First-principles data

- Ru3Sn7 (space group Im-3m, No. 229): BEEF-vdW E_form -0.15 eV/atom
- titanium dibromide (space group P-3m1, No. 164): PBE+D3 E_form -1.06 eV/atom; vs measured: formation enthalpy -405.4 kJ/mol (298.15 K)
- CaMg2 (space group P63/mmc, No. 194): MACE-MPA-0 (a learned potential that was trained on PBE), at its own relaxed structure and not DFT's E_form -0.12 eV/atom; vs measured: formation enthalpy -40.2 kJ/mol, or -0.139 eV/atom (Laves phase, 298 K, Sn solution calorimetry)
- tetragonal BaTiO3 (space group P4mm): vdW-DF-cx E_form -3.31 eV/atom; vs measured: formation enthalpy -1659.8 kJ/mol (298 K)
- Na2SrGeS4 (space group R3c, No. 161): r2SCANh E_form -1.41 eV/atom
- EuGa2Se4 (space group Fddd, No. 70): vdW-DF3-opt2 E_form -1.02 eV/atom
- YAB (yttrium aluminum borate): r2SCAN+D4 E_form -3.12 eV/atom
- tetragonal barium acetylide (space group I4/mmm, No. 139): HSEsol E_form 0.08 eV/atom; vs measured: formation enthalpy -17.7 kcal/mol (298 K)
- livingstonite HgSb4S8: OFR2 E_form -0.26 eV/atom
- Cd12Ge17B8O58 (space group P-4): optB88-vdW E_form -1.86 eV/atom
- CsCdAuS2 (space group Cmme, No. 67): vdW-DF3-opt2 E_form -0.78 eV/atom
- cadmium germanium phosphide chalcopyrite: B3LYP E_form -0.18 eV/atom; vs measured: formation enthalpy -97.2 kJ/mol
- Li2SO4·H2O (space group P21): HSE06 E_form -1.71 eV/atom; vs measured: formation enthalpy -414.2 kcal/mol for Li2SO4(H2O) (298 K)
- Sc5Sn3 (space group P63/mcm, No. 193): r2SCAN0 E_form -0.78 eV/atom
- cubic strontium fluoride (space group Fm-3m, No. 225): r2SCAN E_form -4.24 eV/atom; vs measured: formation enthalpy -1216.3 kJ/mol (298 K)
- PrLuSe3 (space group Cmcm, No. 63): HSE06 E_form -2.11 eV/atom
- C15 ZrFe2: optB88-vdW E_form -0.30 eV/atom; vs measured: formation enthalpy -75 kJ/mol
- rock-salt calcium sulphide: rev-vdW-DF2 E_form -2.31 eV/atom; vs measured: formation enthalpy -480 kJ/mol (298 K)
- hexagonal lithium iodate: r2SCANh E_form -0.97 eV/atom; vs measured: formation enthalpy -120.31 kcal/mol (298 K)
- red bronze KMo3O9 (space group C2/m): rVV10 E_form -2.18 eV/atom
- strontium lithium nitridoaluminate (space group P-1, No. 2): HSEsol E_form -1.33 eV/atom
- Ag7PbP3S12 (space group P21/c, No. 14): B3LYP (remark: it relaxed far from the starting structure) E_form -0.32 eV/atom
- Sr2(VO)3(SeO3)5 (space group Pnma, No. 62): RPBE (remark: it relaxed far from the starting structure) E_form -1.54 eV/atom
- rock-salt ytterbium arsenide: r2SCANh E_form -1.28 eV/atom; vs measured: formation enthalpy -61.8 kcal/mol (NaCl structure)